First-principles data

hybrid DFT (HSE06) gives TaO [P4/nmm] (on the lattice of VO) a density of states within about 0.2 eV of the Fermi level of 0.279 states/eV per atom and a mean Fermi velocity of 8.532 10⁵ m/s. DFT (PBEsol) gives GaAl₄N₅ [Imm2] (+0.5% uniaxial strain along [100]) (remark: without LO-TO splitting) a highest zone-center phonon frequency of 777 cm⁻¹. hybrid DFT (HSE06) predicts that Sr₂PbO₄ [P2₁/m] has a computed band gap of 3.07 eV. As measured, Sr2PbO4 (Pbam) has an optical gap of 1.75 eV (roughly, at room temperature, by diffuse reflectance, on a powder). DD-RSH-CAM predicts that NaYOsH₆ [F4̄3m] (at 12 GPa) has a computed smallest direct gap of 5.257 eV. DFT (LDA) gives alpha-FeSi₂ a volume of 12.0 Å³ per atom. As measured, it has a volume of 12.88 Å³/atom (diffraction). DFT (r2SCAN) gives Ga₂AlN₂P [Imm2] a lattice constant a of 3.391 Å, a lattice constant b of 10.14 Å, a lattice constant c of 4.789 Å, a density of 4.548 g/cm³, a mean distance to the nearest neighbour of 1.989 Å and a mean distance from P to its 4 nearest neighbours of 2.296 Å. PET-OMat-S (machine-learned potential) gives CdZn₂S₂Se [Imm2] a mean lattice thermal conductivity at 300 K of 8.067 W/(m K) and a mean lattice thermal conductivity at 300 K with a single isotope of each element of 8.301 W/(m K). HISS gives Ag₄CuAu₃Sb₄ [I4̄2m] a computed band gap of 0.00 eV. DFT (r2SCAN) predicts that CaMo₂O₅ [P2₁/m] has a lattice constant a of 5.247 Å, a lattice constant b of 3.336 Å, a lattice constant c of 11.82 Å, a density of 5.005 g/cm³, a mean distance to the nearest neighbour of 1.941 Å and a β of the conventional cell of 90.01 °. DSH predicts that CaAuO₂ [C2/m] (on the lattice of SrAuO2) has a computed band gap of 2.98 eV. DFT (PBEsol) predicts that BaScGa [P4/nmm] has a bulk modulus of 35 GPa. PET-OMat-S+D3(BJ) (machine-learned potential) predicts that Sn₇GeAs₈Se₈ [P2] has a bulk modulus of 25 GPa. DFT (r2SCAN) predicts that CsRbAu2F8 [Imm2] has a volume of 18.0 Å³ per atom. AM05 predicts that NiCu₂In₄ [R3̄m] has a volume of 19.1 Å³ per atom. SevenNet-l3i5 (machine-learned potential) gives CaScSe₂ [R3̄m] a volume of 23.0 Å³ per atom. RPA@r2SCAN predicts that WVN [P3m1] has a formation energy of -0.43 eV per atom.